{"formula": "Sr2RuFeO6", "sg": "C2/m", "xc": "r²SCAN", "net magnetic moment μ [μ_B/atom]": 0.80}
{"formula": "SC16 GaAs", "case": "+1% uniaxial deformation along [110]", "xc": "PBEsol", "strain energy per atom [meV per atom]": 0.670, "uniaxial tensile stress (negative in compression) [GPa]": 1.071}
{"formula": "KTlC2O6", "sg": "R-3", "xc": "HSE06", "remark": "doubtful", "electron effective mass [m_e]": 0.95}
{"formula": "MnBiO4", "sg": "I41/amd", "case": "spins parallel", "xc": "LDA+U", "net magnetic moment μ [μ_B/atom]": 0.33}
{"formula": "C32H30O8S2", "sg": "P-1", "case": "at 2 GPa", "measured": "C32H30O8S2 (P-1) at ambient pressure: volume = 9.78 Å³/atom (100 K, diffraction)", "xc": "rVV10", "atomic volume [A^3/atom]": 8.6}
{"formula": "Co7Ti", "sg": "P-6m2", "xc": "r²SCAN", "remark": "doubtful", "bulk modulus B_0 [GPa]": 206}
{"formula": "Sc3TeS2", "sg": "P-3m1", "case": "-2.25% (0001) biaxial strain, out-of-plane dimension fixed", "xc": "r2SCAN+D3(BJ)", "mean NN distance [Å]": 2.647, "minimum distance from Te to its nearest neighbors [Å]": 2.851, "first-shell Te bond distance (max.) [Å]": 2.926}
{"formula": "ZnHg3CdTe5", "sg": "R3m", "xc": "HSE06", "calculated bandgap energy [eV]": 0.39}
{"formula": "MoWIr4Cd2", "sg": "P4/mmm", "xc": "PBEsol", "density of states within about 0.2 eV of the Fermi energy [states/eV per atom]": 0.533}
{"formula": "Ti2ZrHfO8", "sg": "Cm", "case": "biaxially strained by -0.8% in the (001) plane", "xc": "GLLB-SC", "electron effective mass [m_e]": 1.22}
{"formula": "CaPt4In2Sn", "sg": "R-3m", "xc": "r²SCAN", "remark": "doubtful: it relaxed to a cell whose proportions differ from the given one's by over 8%", "lowest optical-branch frequency at the BZ center (negative for an imaginary mode) [cm-1]": 40.43}
{"formula": "Co2Fe2Mn3", "sg": "R3m", "case": "biaxially strained by +1% in the (0001) plane", "xc": "PBEsol", "atomic volume [A^3/atom]": 10.2}
{"formula": "Ni9FeTi2", "sg": "P4/mmm", "xc": "EAM (force field)", "bulk modulus B_0 [GPa]": 149}
{"formula": "CuNi2Co2", "sg": "R3m", "xc": "EAM (force field)", "atomic volume [A^3/atom]": 11.2}
{"formula": "C10H6O2", "sg": "P-1", "xc": "r2SCAN+rVV10+SOC", "calculated smallest valence-to-conduction band gap at the same k-point [eV]": 3.127}
{"formula": "NiCu6Al", "sg": "P4/mmm", "xc": "MACE-MPA-0 (machine-learned potential)", "formation energy [eV atom⁻¹]": -0.09}
{"formula": "zinc blende Si0.5Ge0.5", "xc": "rSCAN", "atomic volume [A^3/atom]": 21.4}
{"formula": "TaLaMg2O6", "sg": "R-3", "case": "at p = 5 GPa", "xc": "DD-RSH-CAM", "calculated bandgap energy [eV]": 7.15}
{"formula": "RuK2F6", "sg": "P-3m1", "xc": "r²SCAN", "reflectance at 589 nm [%]": 6.314, "refractive index at a wavelength of 589 nm": 1.671, "imaginary refractive index (589 nm)": 0.001, "refractive index at a wavelength of 193 nm": 2.056, "imaginary refractive index (193 nm)": 0.117}
{"formula": "Rb2Cs4SbP", "sg": "P-6m2", "xc": "HSE06", "calculated smallest valence-to-conduction band gap at the same k-point [eV]": 0.743, "directional harmonic mean hole mass ⟨1/m_h*⟩⁻¹ [m_e]": 1.322}
{"formula": "ordered Hf0.5Zr0.5O2", "sg": "Cmmm", "xc": "HSE06+BSE", "exciton binding energy (lowest direct state) [eV]": 0.450, "n_BSE(589 nm)": 2.213}
{"formula": "HgBeC2N4", "sg": "C222", "xc": "PBEsol", "atomic volume [A^3/atom]": 13.0}
{"formula": "GaLiCo4Ge2", "sg": "P4/mmm", "xc": "HSE06", "density of states within about 0.2 eV of the Fermi energy [states/eV per atom]": 0.197}
{"formula": "AgSb2BiSe6", "case": "sheet", "xc": "revTPSS", "electron effective mass [m_e]": 0.13}
{"formula": "C4H6N4O3Se2", "sg": "P-1", "case": "at p = 2 GPa", "xc": "HSE06+D3", "calculated bandgap energy [eV]": 4.10}
{"formula": "SnTi3C", "sg": "Pm-3m", "xc": "PBEsol", "calculated bandgap energy [eV]": 0.00}
{"formula": "Lu2AsTe", "sg": "P63/mmc", "xc": "PET-OMAD-S (machine-learned potential)", "atomic volume [A^3/atom]": 24.8}
{"formula": "Ta3NbN4", "sg": "Imm2", "case": "-0.5% biaxial strain in the (010) plane", "xc": "r²SCAN", "cell parameter a [Å]": 2.929, "b [Å]": 11.56, "lattice parameter c [Å]": 5.074, "ρ_calc [g/cc]": 13.37, "mean NN distance [Å]": 2.220, "minimum distance from Nb to its nearest neighbors [Å]": 2.231}
{"formula": "Mg2As2O7", "sg": "P-1", "xc": "PBE0-1/3", "energy at which optical absorption first reaches 10 per micrometre [eV]": 7.888, "reflectance at 589 nm [%]": 5.723, "refractive index at a wavelength of 589 nm": 1.629, "imaginary refractive index (589 nm)": 0.000, "refractive index at a wavelength of 193 nm": 1.794, "imaginary refractive index (193 nm)": 0.000}
{"formula": "Ti2MgC", "sg": "R3m", "xc": "PBEsol", "elastic stiffness coefficient c13 [GPa]": 33.17, "elastic stiffness coefficient c33 [GPa]": 180.8, "elastic stiffness coefficient c44 [GPa]": 9.96, "Poisson's ratio ν_H in the Hill approximation": 0.345}
{"formula": "Cu2PtMn", "sg": "P4/mmm", "case": "at p = 5 GPa", "xc": "HSE06", "calculated bandgap energy [eV]": 0.00}
{"formula": "Ag2BaGe2", "sg": "I4/mmm", "xc": "r²SCAN", "density of states within about 0.2 eV of the Fermi energy [states/eV per atom]": 0.352}